Within AM05, GdPd3 (space group Pm-3m) is found to have a spin moment of Gd of 6.92 μB. perovskite GdMnO3 was studied in revPBE+D3, where its spin moment of Gd equals 6.77 μB and its spin moment of Mn equals 3.25 μB. Ba2GdNbO6 (space group I4/m) was studied in r²SCAN+D3, where its spin moment of Gd equals 6.83 μB. Within HSE06, zircon GdVO4 is found to have a spin moment of Gd of 6.89 μB. Within PBE+D3, GdScO3 (space group Pnma) is found to have a spin moment of Gd of 6.78 μB. CsGdCdSe3 (space group Cmcm, no. 63) was studied in PBE, where its spin moment of Gd equals 6.88 μB. Within revPBE+D3, GdFeO3 (space group Pnma) is found to have a spin moment of Gd of 6.78 μB and a spin moment of Fe of 3.55 μB. CsGdZnTe3 (space group Cmcm) was studied in rVV10, where its spin moment of Gd equals 6.89 μB. GdFe3(BO3)4 (space group R32) was studied in revPBE+D3 (remark: D3 may have made this false), where its spin moment of Gd equals 6.82 μB and its spin moment of Fe equals 3.79 μB. Within r²SCAN+D4, GdIr2 (space group Fd-3m, no. 227) is found to have a spin moment of Gd of 7.11 μB. Within LDA, CsGdHgSe3 (space group Cmcm, no. 63) is found to have a spin moment of Gd of 6.86 μB. GdNi (space group Cmcm, no. 63) was studied in r²SCAN, where its spin moment of Gd equals 7.17 μB. GdB6 (space group Pm-3m, no. 221) was studied in B3LYP, where its spin moment of Gd equals 7.05 μB. Measurements on GdB6 (Pm-3m) find an ordered moment of 6.9 μB (for Gd, neutron diffraction). Within rev-vdW-DF2, C15 GdFe2 is found to have a spin moment of Gd of 7.25 μB and a spin moment of Fe of 1.90 μB. Gd(NO3)(OH)2 (space group P21) was studied in HSE06, where its spin moment of Gd equals 6.90 μB. Within optB88-vdW, GdC2 (space group I4/mmm) is found to have a spin moment of Gd of 6.81 μB.